When TiMoN2 [P-6m2, No. 187] is calculated with PET-MAD-S 1.6 (machine-learned potential), the cell volume per atom is 9.8 Å³/atom. When NaSb2NbO6 [P4mm, No. 99] (at 1 GPa) is calculated with r2SCAN+rVV10, the harmonic mean of the directional hole effective masses is 1.079 m0. When GaAlBi2 [P3m1] is calculated with PBE, the density is 6.396 g cm⁻³, the average nearest-neighbor distance is 2.786 angstrom, the a is 4.548 angstrom, the unit-cell edge length c is 7.460 angstrom and the average of the 4 shortest interatomic distances from the Bi site is 2.789 angstrom. We ran MACE-MPA-0+D3(BJ) (machine-learned potential) on H2SeO4 [P2_12_12_1, No. 19] (-0.5% uniaxial strain along [010]) and found that its strain energy per atom is 0.035 meV per atom and its σ_uniaxial (tensile > 0) is -0.186 GPa. When cubic strontium titanate [Pm-3m, No. 221] is calculated with r2SCANh, the calculated smallest direct gap is 3.306 eV. As measured, it has a smallest direct gap of 3.75 eV (cubic perovskite, Γ-Γ). When CrFePtNi [P4mm] (on the lattice of MoFePtNi) is calculated with LAK, the total magnetic moment per atom is 1.68 μB/atom. When chromium tribromide [R-3, No. 148] (-1% biaxial strain in the (0001) plane) is calculated with vdW-DF-C09, the calculated energy band gap is 1.29 eV. In the lab, unstrained CrBr3 (R-3) shows an optical gap of 1.68 eV (4.2 K, optical absorption). We ran PET-MAD-S 1.6+D3(BJ) (machine-learned potential) on ordered Ti0.5Zr0.5S2 [P3m1, No. 156] (+1.5% uniaxial strain along [11-20]) and found that its strain energy per atom is 1.835 meV per atom and its σ_uniaxial (tensile > 0) is 1.851 GPa. When VWC2 [R-3m] (on the lattice of TaWC2) is calculated with PBEsol, the electronic DOS in a window of about ±0.2 eV centered on the Fermi energy is 0.611 states/eV per atom and the average electron speed at the Fermi level is 4.979 10⁵ m/s. When MnPtGa [F-43m, No. 216] is calculated with PBE (remark: not the ground state), the lowest Γ-point phonon frequency excluding acoustic modes (imaginary reported as negative) is 153.6 cm^-1. We ran LAK on HfZrN2 [C2] and found that its electronic DOS in a window of about ±0.4 eV centered on the Fermi energy is 0.297 states/eV per atom. We ran PBEsol on Fe3ZnC [Pm-3m, No. 221] and found that its E_form is -0.02 eV per atom. We ran PBE on KNbF3 [Pm-3m, No. 221] (at 12 GPa) and found that its a is 4.147 angstrom, its density is 4.400 g cm⁻³, its average nearest-neighbor distance is 2.245 angstrom and its average of the 12 shortest interatomic distances from the K site is 2.932 angstrom. When Cd4GeSiO8 [I-4, No. 82] is calculated with SevenNet-0 (machine-learned potential), the K0 is 75 GPa. We ran PBEsol on CsCu2I3 [Cmcm, No. 63] and found that its cell volume per atom is 34.5 Å³/atom. When it is measured, the volume is 34.94 Å³/atom (diffraction). When PbGeO2 [P4/nmm] is calculated with HSE06@PBE, the calculated energy band gap is 1.95 eV.